orthorhombic AuPdRhZr [Pmmm, No. 47] (-0.8% uniaxial strain along [010]) was studied in r²SCAN, where its volume per atom equals 16.2 Å³ per atom.
hexagonal Ga2TeSe [P-6m2, No. 187] was studied in HSE06+D3, where its volume per atom equals 27.8 Å³ per atom.
CdHgZn2Se4 [P3m1] (at 4 GPa) was studied in Stillinger-Weber (force field), where its volume per atom equals 23.7 Å³ per atom.
Within HSE06, rhombohedral Ga4InPAs4 [R3m, No. 160] (at 3 GPa) is found to have a volume per atom of 22.6 Å³ per atom.
tetragonal In5N4As [I-4m2, No. 119] was studied in N12, where its volume per atom equals 17.5 Å³ per atom.
tetragonal SnRh2V [I4/mmm, No. 139] was studied in HSE06, where its volume per atom equals 15.2 Å³ per atom. In the lab, it shows a volume of 15.04 Å³/atom (diffraction).
Within HISS, rhombohedral Al2In2P3As [R3m, No. 160] is found to have a volume per atom of 23.3 Å³ per atom.
Within LDA, rhombohedral Pb2TeI2 [R-3m, No. 166] is found to have a volume per atom of 36.6 Å³ per atom.
monoclinic VCa5O6 [C2/m, No. 12] (+2% uniaxial strain along [010]) was studied in GGA-PBEsol (remark: not the ground state), where its volume per atom equals 12.8 Å³ per atom.
Within r²SCAN+D3(BJ)+SOC, TaNbGe [Fmmm] (-1% uniaxial strain along [001]) is found to have a volume per atom of 16.6 Å³ per atom.
Within WC, CdSiN2 [I-42d] is found to have a volume per atom of 11.8 Å³ per atom.
monoclinic TaB3 [C2/m, No. 12] was studied in r²SCAN, where its volume per atom equals 9.8 Å³ per atom.
Within r²SCAN, tetragonal CrTiC [P4/nmm, No. 129] is found to have a volume per atom of 10.8 Å³ per atom.
Within LDA, NaAgC2N2 [R-3m] is found to have a volume per atom of 15.2 Å³ per atom. Experimentally, NaAgC2N2 (C2/c) has a volume of 17.61 Å³/atom (diffraction).
monoclinic SrBa2TeS2 [Cm, No. 8] was studied in GGA-PBEsol, where its volume per atom equals 33.1 Å³ per atom.
orthorhombic Ag4SrBaGe2Si2 [Amm2, No. 38] (+1.5% biaxial strain in the (001) plane) was studied in GGA-PBEsol, where its volume per atom equals 21.2 Å³ per atom.